TmNi2B2C (I4/mmm): theory against experiment

Band gap. Calculations give 0.00 eV with DFT-PBE. Experiment gives 0 eV (a metal, no gap).

Lattice constant c. Calculations give 10.41 Å with DFT-PBEsol, 10.63 Å with vdW-DF2, 10.5 Å with MS2, 10.42 Å with revTPSS, 10.38 Å with DFT-PBE, 10.42 Å with PBE+D3, 10.49 Å with DFT (r2SCAN), 10.53 Å with rVV10, 10.31 Å with hybrid DFT (HSE06), 10.32 Å with PBE0, 10.3 Å with DFT (LDA), 10.31 Å with B3LYP, 10.47 Å with rev-vdW-DF2 and 10.19 Å with r²SCAN0. In the lab it is 10.613 Å (298 K), 10.586 Å (295 K, neutron diffraction) and 10.628 Å (5 K, 11B-enriched, neutron powder diffraction).

Lattice constant a. Calculations give 3.422 Å with DFT (LDA), 3.462 Å with DFT (r2SCAN), 3.48 Å with PBE0, 3.48 Å with r²SCAN0, 3.45 Å with r²SCAN+D3, 3.465 Å with vdW-DF-cx, 3.484 Å with hybrid DFT (HSE06), 3.534 Å with DFT-PBE, 3.463 Å with PBE+D3, 3.453 Å with DFT-PBEsol, 3.459 Å with revTPSS, 3.537 Å with B3LYP, 3.513 Å with revPBE and 3.453 Å with r²SCAN+D4. Measurements give 3.487 Å (295 K, neutron diffraction), 3.494 Å (298 K) and 3.49 Å (5 K, 11B-enriched, neutron powder diffraction).